DFT results

crystal & symmetry & case & functional & result & observed \\
\hline
BaIn6Pb2 & P4/mmm & - & AM05 & D(E) averaged from about 0.2 eV below to about 0.2 eV above EF 0.587 states/eV per atom & - \\
Cu2 Si2 Zn1 & C2/m & (001) biaxial strain, ε = +2% & HSEsol & theoretical band-gap energy 0.0 eV & - \\
Au1 V1 & Pm-3m & - & r²SCAN & V/N 16 Å³/atom & - \\
Bi4 Rb4 Ti1 Zr1 & I222 & - & PBEsol & theoretical min. direct gap 0.224 eV & - \\
Br & Cmce & - & MGGAC & theoretical min. direct gap 2.210 eV & - \\
PdSn5Sb4 & I4/mmm & - & r²SCAN & V/N 27 Å³/atom & - \\
C7H4Br2O & P21/m & - & r²SCAN+D3(BJ) & V/N 13 Å³/atom & volume = 12.96 Å³/atom (123 K, diffraction) \\
Ni1 S4 Zr2 & Cm & -1.5% [010] uniaxial strain & r²SCAN & a-axis lattice constant 13.32 Å; lattice parameter b 3.631 Å; lattice constant c 6.336 Å; mass per unit volume 4.568 g/cc; mean distance to the closest neighbouring atom 2.359 Å; shortest bond length from Zr to its first coordination sphere 2.537 Å & - \\